In the lab, PbCu2O2 (C2/c) shows a volume of 15.08 Å³/atom (diffraction). Within HSE06, PbCu₂O₂ (C2/c) is found to have a volume of 15.5 A^3/atom.
Ti₃InC₂ MAX phase was studied in r2SCAN, where its volume equals 13.4 A^3/atom.
Ca₂TbRuO₆ (P2₁/c) was studied in r2SCAN, where its volume equals 12.8 A^3/atom.
HgBeSe₂ (I4̄2d) was studied in r²SCAN+rVV10, where its volume equals 22.0 A^3/atom.
Zr₂CoSi₂ (C2/m) was studied in r2SCAN, where its volume equals 16.0 A^3/atom.
As measured, Rb2CuTaS4 (Fddd) has a volume of 28.19 Å³/atom (diffraction). Rb₂CuTaS₄ (Fddd) was studied in HSEsol, where its volume equals 27.7 A^3/atom.
In the lab, Cd4SiSe6 (Cc) shows a volume of 25.83 Å³/atom (diffraction). Cd₄SiSe₆ (Cc) was studied in r²SCAN+rVV10, where its volume equals 26.0 A^3/atom.
La₂Mn₃IrSi₄ (P4̄m2) was studied in r2SCAN, where its volume equals 18.2 A^3/atom.